Within GGA-PBEsol, Si4GeCSn2 (Cm) (+0.75% biaxial strain in the (001) plane) is found to have a V/N of 20.8 Å3/atom.
Within PET-OMat-S (machine-learned potential), BaSnN2C2S2Cl2 (Pm) (+1.6% biaxial strain in the (001) plane) is found to have a V/N of 23.8 Å3/atom.
Within GGA-PBE, Mn3NiCu2Al6 (P2/m) (at 3 GPa) is found to have a V/N of 12.7 Å3/atom.
Within GFN1-xTB (tight binding), ordered Sn0.25Ge0.375Si0.375 (Cm) (+0.5% uniaxial strain along [100]) is found to have a V/N of 25.1 Å3/atom.
HfSnO4 (Pmma) (-1.5% biaxial strain in the (100) plane) was studied in GGA-PBEsol, where its V/N equals 19.9 Å3/atom.
Li2CdMn3O8 (R-3m) (-3% biaxial strain in the (11-20) plane) was studied in MACE-MPA-0 (machine-learned potential), where its V/N equals 11.3 Å3/atom.
La2Pt3Pd3 (P-4m2) (+1% biaxial strain in the (100) plane) was studied in GGA-PBEsol, where its V/N equals 18.4 Å3/atom.
Within GGA-PBE, Sc5AlN6 (C2/m) (-1% uniaxial strain along [100]) is found to have a V/N of 10.9 Å3/atom.
Within rev-vdW-DF2, marcasite FeTe2 (Pnnm) is found to have a V/N of 21.1 Å3/atom. As measured, it has a volume of 21.44 Å³/atom (diffraction).
LaTiFe4Si4 (C2/m) (+3% uniaxial strain along [010]) was studied in PET-OMat-S (machine-learned potential), where its V/N equals 14.7 Å3/atom.
Within optB88-vdW, LiCuO (C2/c) (at 2.5 GPa) is found to have a V/N of 11.2 Å3/atom. In experiments on LiCuO (I4/mmm) at ambient pressure, the volume is 11.50 Å³/atom (diffraction).
Within PET-OMat-S (machine-learned potential), Fe4Ni (Fmmm) (-0.5% biaxial strain in the (001) plane) is found to have a V/N of 11.3 Å3/atom.
Sn2CSi (P3m1) was studied in GGA-PBEsol, where its V/N equals 19.2 Å3/atom.
Sn2GePb2 (Imm2) was studied in PET-OMAD-S (machine-learned potential), where its V/N equals 34.8 Å3/atom.
Na2TaBiO6 (P4/mmm) (+2% uniaxial strain along [100]) was studied in MACE-MPA-0 (machine-learned potential), where its V/N equals 13.9 Å3/atom.
Within r²SCAN, Hg2Cd2S3Se (P3m1) (-1% biaxial strain in the (11-20) plane) is found to have a V/N of 26.4 Å3/atom.